DFT results

CuAs₂O₄ in P4₂/mbc; rVV10; lattice constant a: 8.692 Å; lattice constant c: 5.705 Å [observed: a = 8.55 Å (trippkeite)]
Ba₃P₃O₁₀Cl in Pca2₁; vdW-DF2; lattice constant a: 14.560 Å; lattice constant b: 5.725 Å; lattice constant c: 14.461 Å [observed: a = 14.277, b = 5.597, c = 14.159 Å (293 K, diffraction, on the paper's own axes)]
perovskite KNiF₃ in Pm-3m; AM05; lattice constant a: 4.001 Å [observed: a = 4.013 Å (perovskite, cubic perovskite cell)]
potassium palladium selenide (K₂PdSe₁₀) in Pbam; revPBE (remark: it relaxed far from the starting structure); lattice constant a: 10.032 Å; lattice constant b: 18.420 Å; lattice constant c: 11.644 Å
alpha-GaF₃; HSE06+D3; lattice constant a: 4.964 Å; lattice constant c: 13.092 Å [observed: a = 5.012, c = 12.99 Å (293 K, diffraction)]
calomel (HgCl); DFT (PBEsol); lattice constant a: 4.452 Å; lattice constant c: 10.931 Å [observed: a = 4.47, c = 10.88 Å]
YVO4 in I41/amd; revPBE+D3; lattice constant a: 7.137 Å; lattice constant c: 6.304 Å [observed: a = 7.1, c = 6.28 Å (powder XRD)]
rock-salt TmAs in Fm-3m; DFT (PBEsol); lattice constant a: 5.654 Å [observed: a = 5.719 Å (NaCl structure)]